DFT results

## zinc-blende germanium carbide, -0.75% biaxial strain in the (110) plane
LDA results
conduction-band effective mass: 0.32 m_e

## Pd3Ni5 (space group P2/m)
MEAM (force field) results
cell volume per atom: 12.6 Å³/atom

## CsMnAsO4 (space group Pnma)
r²SCAN results
magnetic moment: 0.00 μB per atom

## Ba2PbSnO6 (space group P4/mmm), +0.5% biaxial strain in the (001) plane
PBEsol results
cell volume per atom: 14.9 Å³/atom

## Sc3InAl2N6 (space group Cm), +0.75% biaxial strain in the (001) plane
PBEsol results
calculated energy gap: 1.15 eV

## bismuth telluride, 2D sheet, +0.75% biaxial strain in its plane
r²SCAN results
lowest optical phonon frequency at Γ (imaginary shown as negative): 35.61 cm⁻¹

## NbReMo2Se8 (space group Imm2)
optB88-vdW results
remark: without LO-TO splitting
highest-frequency Γ mode without LO–TO splitting: 335 cm⁻¹

## LiNO3 (space group R-3c)
PET-OMAD-S (machine-learned potential) results
cell volume per atom: 9.5 Å³/atom

## Ga6N5P (space group Cm), +1.5% uniaxial strain along [010]
PBEsol results
ΔE vs. the undeformed cell: 2.076 meV/atom
longitudinal stress in uniaxial tension (+) or compression (−): 3.500 GPa

## CsSn2Cl5 (space group I4/mcm), +2% biaxial strain in the (001) plane
PET-OMat-S (machine-learned potential) results
cell volume per atom: 33.9 Å³/atom
lab value: unstrained CsSn2Cl5 (I4/mcm): volume 30.91 Å³/atom (diffraction)

## MnCdTe2 (space group R3m), spins alternating (10-10) planes
PBEsol results
cell volume per atom: 31.7 Å³/atom

## MoSeTe, 2D sheet, on the lattice of HfSeTe
r²SCAN results
remark: doubtful
vacuum work function: 5.11 eV